First-principles data

With PBEsol, we obtain for rhombohedral antimony a volume of 29.9 Å³ per atom. As measured, it has a volume of 29.96 Å³/atom (4 K, diffraction).
Calculations on NiAs-type titanium arsenide with LDA yield a volume of 16.7 Å³ per atom.
Calculations on tetragonal germanium dioxide (ε_biax = +1.5% in the (001) plane) with PBE+D3(BJ) yield a volume of 9.9 Å³ per atom. In the lab, unstrained GeO2 (P42/mnm) shows a volume of 9.23 Å³/atom (diffraction).
With PBEsol, we obtain for Zr2CN (space group P4/mmm) a volume of 12.3 Å³ per atom.
Calculations on alpha-gallium fluoride with PET-OMAD-S (machine-learned potential) yield a volume of 11.8 Å³ per atom. Experiment gives it a volume of 11.77 Å³/atom (293 K, diffraction).
With PBEsol+D3, we obtain for zincite (zinc oxide) (+2% uniaxial strain parallel to [0001]) a volume of 11.7 Å³ per atom. Measurements on unstrained ZnO (P63mc) find a volume of 11.90 Å³/atom (298 K, diffraction).
With r2SCAN+rVV10, we obtain for indium antimonide-I a volume of 34.8 Å³ per atom. Experimentally, InSb (F-43m) has a volume of 33.85 Å³/atom (diffraction).
With PBEsol, we obtain for rock-salt potassium fluoride (pressure: 9 GPa) a volume of 15.7 Å³ per atom. As measured, KF (Fm-3m) at ambient pressure has a volume of 19.11 Å³/atom (diffraction).
With LDA, we obtain for antifluorite sodium sulfide (space group Fm-3m) a volume of 21.7 Å³ per atom. Experimentally, it has a volume of 23.39 Å³/atom (diffraction).
With PET-MAD-S 1.6+D3(BJ) (machine-learned potential), we obtain for zinc germanium nitride (space group R-3m) a volume of 9.4 Å³ per atom. Measurements on ZnGeN2 (Pna21) find a volume of 11.40 Å³/atom (diffraction).
With PET-OMat-S+D3(BJ) (machine-learned potential), we obtain for zinc-blende CdTe (space group F-43m) a volume of 34.7 Å³ per atom. When it is measured, the volume is 34.01 Å³/atom (diffraction).
With PBEsol, we obtain for L12 Ni3Ge a volume of 10.9 Å³ per atom.
With r2SCAN, we obtain for delta-titanium nitride a volume of 9.5 Å³ per atom. When it is measured, the volume is 9.51 Å³/atom (diffraction).
With PBEsol, we obtain for δ-hafnium nitride a volume of 11.3 Å³ per atom. Experimentally, it has a volume of 11.53 Å³/atom (diffraction).
With SCAN, we obtain for rock-salt lead selenide a volume of 29.1 Å³ per atom. Experimentally, it has a volume of 28.71 Å³/atom (diffraction).
With BLYP, we obtain for NiCuSn (space group I4mm) a volume of 16.2 Å³ per atom.